Calculated properties

[PET-OMat-S (machine-learned potential)] IrCo₄ (space group No. 87): volume per atom = 12 Å³/atom
[PBEsol] GaAg3 (space group Pm-3m): volume per atom = 16 Å³/atom
[MS2] beta-Si₃N₄ (space group No. 176): volume per atom = 10 Å³/atom [measured: volume 10.40 Å³/atom (295 K, diffraction)]
[rev-vdW-DF2] Mg₂TeCl₂ (space group No. 12): volume per atom = 24 Å³/atom
[PBEsol] InGaAl₃Sb₅ (space group No. 44): volume per atom = 30 Å³/atom
[r2SCAN+D3(BJ)] Nb₂Sn₃S₆Se₄ (space group No. 8): volume per atom = 24 Å³/atom
[PBEsol] ordered YGa₀.₂Al₀.₈ (space group No. 123): volume per atom = 22 Å³/atom
[PBEsol] Rb2NaLiTe2 (space group P-4m2): volume per atom = 34 Å³/atom
[r²SCAN] La₂Lu₄IrTe₂ (space group No. 38): volume per atom = 28 Å³/atom
[PBEsol] MgGa2Te4 (space group I-42m): volume per atom = 31 Å³/atom
[PBEsol] V₅Re₆Si (space group No. 65): volume per atom = 13 Å³/atom
[PBEsol] Bi3SeS3 (space group P21/m): volume per atom = 28 Å³/atom
[r²SCAN] Zr₆C₃O₂ (space group No. 12): volume per atom = 14 Å³/atom
[PBEsol] Rh3Al4 (space group C2/m): volume per atom = 15 Å³/atom
[MACE-MPA-0 (machine-learned potential)] VIr₃ (space group No. 194): volume per atom = 14 Å³/atom [measured: VIr3 (Pm-3m): volume 13.83 Å³/atom (diffraction)]
[MACE-MPA-0 (machine-learned potential)] Sc2GaAlN4 (space group C2/m): volume per atom = 10 Å³/atom
[PBEsol] Ta6Fe7 (space group R-3m): volume per atom = 14 Å³/atom
[rVV10] MoSSe (space group No. 59): volume per atom = 20 Å³/atom
[r²SCAN] BaSnCuSe₃ (space group No. 11): volume per atom = 27 Å³/atom
[r²SCAN] NbNO (space group No. 12): volume per atom = 14 Å³/atom [measured: NbNO (P21/c): volume 10.65 Å³/atom (diffraction)]
[r²SCAN] CoSn₈ (space group No. 189): volume per atom = 25 Å³/atom
[PET-OMAD-S (machine-learned potential)] Y5Pt4 (space group C2/m): volume per atom = 23 Å³/atom
[PBEsol] HfMoZr₄N₆ (space group No. 6): volume per atom = 11 Å³/atom
[WC] LaZn3Si (space group Fmm2): volume per atom = 18 Å³/atom
[LDA] InGaPSb (space group P3m1): volume per atom = 26 Å³/atom
[PET-MAD-S 1.6 (machine-learned potential)] Ra₂NaAg₃Si₂S₈ (space group No. 3): volume per atom = 25 Å³/atom
[r²SCAN] SnTeO₅ (space group No. 15): volume per atom = 16 Å³/atom
[r²SCAN] Nb4W2SiGe3 (space group Amm2): volume per atom = 16 Å³/atom
[PBEsol] AlB₇Sb₈ (space group No. 44): volume per atom = 20 Å³/atom
[SevenNet-0 (machine-learned potential)] ZnCdSn₂O₆ (space group No. 146): volume per atom = 12 Å³/atom
[PBEsol] CaAgO2 (space group C2/m): volume per atom = 13 Å³/atom
[PET-MAD-S 1.6 (machine-learned potential)] Cs2WOBrCl4 (space group I4mm): volume per atom = 31 Å³/atom